formula & symmetry & case & method & remark & mean atomic volume [Å³ per atom] & lab value \\
\hline
Cs$_{4}$Ag$_{2}$AsP & Amm2 & - & MACE-MPA-0+D3(BJ) (machine-learned potential) & - & 34.2 & - \\
γ-TeO$_{2}$ & - & -2% uniaxial deformation along [001] & rVV10 & doubtful: it relaxed to a cell whose proportions differ from the given one's by over 8% & 15.4 & unstrained TeO2 (P212121): volume = 15.23 Å³/atom (diffraction) \\
NbV3O10 & P1 & at 6 GPa & HSE06 hybrid DFT & - & 11.9 & - \\
NiS$_{2}$ & R$\bar{3}$m & - & DFT-LDA & - & 16.1 & NiS2 (Pa-3): volume = 15.32 Å³/atom (295 K, diffraction) \\
Pd6CoSi7 & P4/mmm & - & DFT (PBEsol) & - & 13.3 & - \\
BaZrAs2 & P63/mmc & +0.5% biaxial strain in the (10-10) plane & r2SCAN meta-GGA & - & 27.0 & - \\
Au$_{2}$CuIn$_{4}$ & C2/m & pressure: 1 GPa & DFT (PBEsol) & - & 20.3 & - \\
LuNi$_{2}$TaO$_{6}$ & R3 & - & HSE06 hybrid DFT & - & 11.3 & - \\